Computed values

Q: What does TASK give for half-Heusler TiIrAs (biaxially strained by +1% in the (001) plane, cell otherwise fixed)?
A: The calculated energy band gap is 1.3 eV.

Task: estimate the PBEsol result for BiSb3Nb4O16 (P1) (remark: doubtful: the cell isn't fully relaxed).
Answer: calculated energy band gap 2.3 eV

Q: What does revTPSS give for GeO (P4/nmm)?
A: The calculated energy band gap is 0.9 eV.

Task: estimate the PBEsol result for IrRuCuAl (F-43m).
Answer: calculated energy band gap 0.0 eV

Task: estimate the HSE06 result for Ca₆SeS₅ (C2/m, no. 12).
Answer: calculated energy band gap 3.3 eV

Task: estimate the HSE06 result for Y₂NO (R-3m, no. 166) (constrained to the Sc₂NO lattice).
Answer: calculated energy band gap 0.0 eV

Task: estimate the r²SCAN+D3(BJ)-ATM result for Cs₂RbTlCl₄ (I4/mmm, no. 139).
Answer: calculated energy band gap 4.4 eV

Task: estimate the LDA result for Mg₂Zn₃Te₅ (I-4m2, no. 119) ([110] axis strained uniaxially by +1.5%).
Answer: calculated energy band gap 1.5 eV

Task: estimate the r²SCAN result for Ga7P5Sb2 (R3m) (on the lattice of In7P5Sb2).
Answer: calculated energy band gap 0.0 eV

Q: What does PBEsol+DMFT give for MnNbVO₆ (P1, no. 1) (constrained to the CuNbVO₆ lattice)?
A: The calculated energy band gap is 1.3 eV.

Task: estimate the optB88-vdW result for CaHOF (R3m, no. 160) ((0001) in-plane biaxial strain of -0.8%).
Answer: calculated energy band gap 4.9 eV

Task: estimate the HSE06 result for Mg6TiO8 (Fm-3m) (+1.5% uniaxial strain along [001]).
Answer: calculated energy band gap 5.5 eV

Q: What does evGW0@r²SCAN give for Au₂BrI (P-42₁m, no. 113)?
A: The calculated energy band gap is 2.5 eV.

Task: estimate the PBEsol result for Mg₃BN₃ (P4/mmm, no. 123) ((001) in-plane biaxial strain of +0.8%) (remark: doubtful: the gap is so narrow that the bands may be crossed or inverted).
Answer: calculated energy band gap 0.1 eV

Task: estimate the HSE06 result for TiTaNb₂ (F-43m, no. 216).
Answer: calculated energy band gap 0.0 eV

Task: estimate the mBEEF result for Ba₃CaTe₄ (Cmmm, no. 65) ((001) in-plane biaxial strain of -1%).
Answer: calculated energy band gap 2.2 eV

Q: What does GW (G0W0@HSE06) give for InAlB2P4 (Pmm2) (at 5 GPa)?
A: The calculated energy band gap is 1.0 eV.

Q: What does HSE12s give for TiPdNiGa (F-43m, no. 216)?
A: The calculated energy band gap is 0.0 eV.

Task: estimate the TASK result for SrMgZn₂F₈ (Cmmm, no. 65) ((001) in-plane biaxial strain of +1.6%).
Answer: calculated energy band gap 7.5 eV

Q: What does HSE06 give for RbLiCdO₂ (P3m1, no. 156)?
A: The calculated energy band gap is 2.7 eV.

Task: estimate the AM05 result for Al₂Si₂S₅O (Cm, no. 8).
Answer: calculated energy band gap 1.9 eV

Task: estimate the TASK result for Ir₄P₄Te₃S (R3, no. 146).
Answer: calculated energy band gap 1.4 eV

As measured, ZnCdSe2 (alloy, F-43m) has a band gap of 2.1 eV (experimental value quoted from Adachi's 2009 compilation).
Task: estimate the DD-RSH-CAM result for ZnCdSe2 (P3m1) (4 + 4 superlattice).
Answer: calculated energy band gap 2.1 eV

Task: estimate the HSE06 result for CaAl₂Ge₂O₈ (P-3, no. 147) (constrained to the SrAl₂Ge₂O₈ lattice).
Answer: calculated energy band gap 5.4 eV